{"compound": "NbTi2VSi4", "space_group": "Pmmm", "method": "PET-OMAD-S (machine-learned potential)", "heat of formation [eV atom⁻¹]": -0.48}
{"compound": "InGa5As5Sb", "space_group": "P3m1", "method": "MACE-MPA-0 (machine-learned potential)", "lowest zone-center optical phonon frequency (negative if imaginary) [cm^-1]": 29.51}
{"compound": "YV2Fe5Co5", "space_group": "Imm2", "method": "GGA-PBE", "calculated gap between occupied and unoccupied bands at the sampled k-points (may overestimate the band gap, reported as 0 below 0.1 eV) [eV]": 0.00}
{"compound": "iron(II) iodide (FeI2)", "system": "nanosheet, biaxial strain ε∥ = +1.2%", "method": "SevenNet-l3i5 (machine-learned potential)", "energy relative to the unstrained structure [meV per atom]": 1.692, "avg. in-plane σ2D (tension > 0) [N/m]": 0.474}
{"compound": "ZnNiPCl", "space_group": "I-4m2", "system": "at 1.5 GPa", "method": "LDA", "D(E) averaged from about 0.2 eV below to about 0.2 eV above EF [states/eV per atom]": 0.560}
{"compound": "Ca2ZrTaO6", "space_group": "P4/mmm", "method": "GGA-PBEsol", "mean atomic volume [Å³/atom]": 13.2}
{"compound": "magnesium manganite (MgMn2O4)", "space_group": "I41/a", "method": "GGA-PBEsol", "remark": "not the ground state", "maximum spin magnetic moment on a single atom [Bohr magnetons]": 3.619}
{"compound": "octalithium plumbate (Li8PbO6)", "space_group": "R-3", "system": "uniaxially strained by +1.6% along [0001], zero transverse strain", "method": "r²SCAN", "remark": "doubtful", "orientationally averaged effective hole mass (harmonic average) [m0]": 1.589}
{"compound": "WMoN2", "space_group": "P-6m2", "system": "biaxially strained by -1.2% in the (0001) plane", "method": "GGA-PBEsol", "mean atomic volume [Å³/atom]": 9.7}
{"compound": "LaPt2Si", "space_group": "R-3m", "method": "PET-OMat-S (machine-learned potential)", "second-order elastic constant C44 [GPa]": 20.85, "polycrystalline Poisson's ratio ν (Hill average)": 0.377, "longitudinal sound velocity vl (polycrystalline) [km/s]": 3.767, "S-wave velocity of the polycrystalline material [km/s]": 1.673, "Debye temperature from elastic constants [K]": 205.2, "observed": "LaPt2Si (Cmcm): Debye temperature 225 K (polycrystal, calorimetric, low-temperature specific heat)"}
{"compound": "β-silicon nitride", "space_group": "P63/m", "system": "under biaxial strain of +2.25% in the (11-20) plane, other dimensions fixed", "method": "GFN1-xTB (tight binding)", "calculated energy band gap [eV]": 4.72, "observed": "unstrained Si3N4 (amorphous): band gap 5.0 eV (298 K)"}
{"compound": "W4S5Se3", "space_group": "Pm", "system": "ordered, space group Pm, 25% unlike pairs", "method": "r2SCAN0", "calculated energy band gap [eV]": 2.07}
{"compound": "GeBiSbTe4", "system": "nanosheet", "method": "GGA-PBEsol", "remark": "doubtful", "conduction band minimum below the vacuum level [eV]": 4.79}
{"compound": "HfZr5N6", "space_group": "P-6m2", "system": "biaxially strained by +3.6% in the (10-10) plane", "method": "PET-MAD-S 1.6 (machine-learned potential)", "energy relative to the unstrained structure [meV per atom]": 50.14, "mean in-plane normal stress in the tension-positive convention [GPa]": 17.39}
{"compound": "Ga4Sn3Si", "space_group": "I-42m", "method": "PET-OMAD-S (machine-learned potential)", "remark": "without LO-TO splitting", "highest-frequency Γ mode without LO–TO splitting [cm^-1]": 273}
{"compound": "In2Sc3N5", "space_group": "Immm", "method": "PET-OMAD-S (machine-learned potential)", "heat of formation [eV atom⁻¹]": -1.16}
{"compound": "ZrW2", "space_group": "Fd-3m", "method": "PW91", "remark": "without LO-TO splitting", "highest-frequency Γ mode without LO–TO splitting [cm^-1]": 253}
{"compound": "CoNiCu", "space_group": "C2", "system": "-3% biaxial strain in the (010) plane", "method": "AM05", "D(E) averaged from about 0.2 eV below to about 0.2 eV above EF [states/eV per atom]": 1.165, "spin polarisation in the vicinity of the Fermi level [%]": -72.05, "maximum spin magnetic moment on a single atom [Bohr magnetons]": 1.532, "energy relative to the unstrained structure [meV per atom]": 26.64, "mean in-plane normal stress in the tension-positive convention [GPa]": -13.83}
{"compound": "ZrTiSi4", "space_group": "C2/m", "system": "biaxially strained by +1.6% in the (100) plane", "method": "vdW-DF-cx", "calculated energy band gap [eV]": 0.00}
{"compound": "CoTi", "space_group": "Pm-3m", "method": "GGA-PBE", "D(E) averaged from about 0.2 eV below to about 0.2 eV above EF [states/eV per atom]": 0.876, "average band velocity magnitude at EF [10⁵ m/s]": 3.434, "maximum spin magnetic moment on a single atom [Bohr magnetons]": 0.937}
{"compound": "Hg6SSe5", "space_group": "P3m1", "method": "GGA-PBEsol", "heat of formation [eV atom⁻¹]": -0.20}
{"compound": "Ru3PtNi3Ge4", "space_group": "P3m1", "system": "biaxially strained by -1.5% in the (0001) plane", "method": "GGA-PBE", "D(E) averaged from about 0.4 eV below to about 0.4 eV above EF [states/eV per atom]": 0.707}
{"compound": "PbSrTi2O6", "space_group": "P4mm", "system": "-3% uniaxial strain along [110]", "method": "PET-OMat-S (machine-learned potential)", "remark": "doubtful: it relaxed to a cell whose proportions differ from the given one's by over 8%", "energy relative to the unstrained structure [meV per atom]": 4.212, "σ_uniaxial (tensile > 0) [GPa]": -2.287}
{"compound": "Sr2Ag5Zn5", "space_group": "P6mm", "method": "PET-OMat-S (machine-learned potential)", "second-order elastic constant C44 [GPa]": 23.94}
{"compound": "CsCl-type YRh", "system": "at 4 GPa", "method": "PW91", "mean atomic volume [Å³/atom]": 19.5, "observed": "YRh (Pm-3m) at ambient pressure: volume 19.77 Å³/atom (diffraction)"}
{"compound": "LaYAl2O6", "space_group": "R32", "method": "GGA-PBE", "calculated lowest direct band-gap energy E_dir [eV]": 4.630}
{"compound": "TaNbS5", "space_group": "Cm", "method": "GGA-PBE", "orientationally averaged effective hole mass (harmonic average) [m0]": 1.004}
{"compound": "Zr3Ge3N8", "space_group": "R3", "method": "rev-vdW-DF2", "calculated lowest direct band-gap energy E_dir [eV]": 1.300}
{"compound": "palladium (Pd)", "space_group": "R-3m", "method": "MACE-MPA-0 (machine-learned potential)", "remark": "without LO-TO splitting", "highest-frequency Γ mode without LO–TO splitting [cm^-1]": 174}
{"compound": "Hf5N5O2", "space_group": "C2/m", "method": "WC", "D(E) averaged from about 0.4 eV below to about 0.4 eV above EF [states/eV per atom]": 0.111}
{"compound": "CdVO3", "space_group": "P4mm", "system": "with the lattice vectors of PbVO3", "method": "GGA-PBEsol", "lowest zone-center optical phonon frequency (negative if imaginary) [cm^-1]": 88.14}
{"compound": "B2 RuNb", "space_group": "Pm-3m", "method": "r2SCAN+rVV10", "calculated energy band gap [eV]": 0.00}